Computed values

DFT-r2SCAN predicts that CrFe2Ir (space group I-4m2) has an interband ε2 (0.5 eV) of 48, an interband ε2 (0.75 eV) of 44, an interband ε2 (1 eV) of 35, an interband ε2 (1.25 eV) of 32, an interband ε2 (1.5 eV) of 37 and an interband ε2 (2 eV) of 35.

r2SCAN+rVV10 predicts that monoclinic C13H17BrO3 (space group P2_1) has an electron mass (along b) of 7.4 m_e and an electron mass (at 2° from a) of 12 m_e.

DFT-r2SCAN predicts that Sr3Ca2Ga2 (space group C2/m) has a formation energy of -0.3 eV/atom.

DFT-r2SCAN predicts that trigonal GaPbTeO6 (space group P-31c) has an electrons per atom (filled shells, O 2p) of 4.9 and a band centre from the Fermi level (filled shells, O 2p) of -3.54 eV.

r2SCAN shifted to the HSE06 gap with spin–orbit coupling predicts that orthorhombic PtCuBiSe3 (space group P2_12_12_1) has a refractive index at 589 nm (along a) of 4.19, a refractive index at 589 nm (along b) of 4.12 and a refractive index at 589 nm (along c) of 4.25.

r2SCAN+U+rVV10 gives triclinic SnCrNa2Br6 (space group P1) a band centre from the valence band top (filled shells, Br 4p) of -3.04 eV.

r2SCAN+rVV10 predicts that NpBr4 (space group P2/c) has a magnetisation of 0.20 T.

DFT-r2SCAN gives hexagonal PdScGe (space group P-62m) a states at the Fermi level per eV per atom of its element (Sc 3d) of 0.71, a states at the Fermi level per eV per atom of its element (Pd 4d) of 0.44, a states at the Fermi level per eV per atom of its element (Ge 4s) of 0.029 and a states at the Fermi level per eV per atom of its element (Ge 4p) of 0.47.

DFT-r2SCAN predicts that tetragonal Zn5AuCu4 (space group P4/mmm) has a permittivity at 633 nm (ε1) of -14 and a permittivity at 633 nm (ε2) of 2.4.

r2SCAN with spin–orbit coupling predicts that orthorhombic Th2La2S7 (space group Imm2) has a valence spin splitting of 0.00 meV and a conduction spin splitting of 0.00 meV.

DFT-HSE06 predicts that trigonal YSiBO5 (space group P3_1) has a computed least direct gap of 7.27 eV and a computed band gap with spin-orbit coupling of 7.20 eV.

DFT-r2SCAN predicts that monoclinic Ir2Sr3O7 (space group P2/c) has a gap slope with pressure of -10.7 meV/GPa, a computed gap slope with log volume of 1.63 eV, a computed least direct gap slope with log volume of 1.36 eV, a log moment slope with log volume of 2.96 and a hydrostatic bulk modulus of 152 GPa. As measured, Ir2Sr3O7 (I4/mmm) has a bulk modulus of 157 GPa (298 K, synchrotron powder XRD in diamond anvil cell).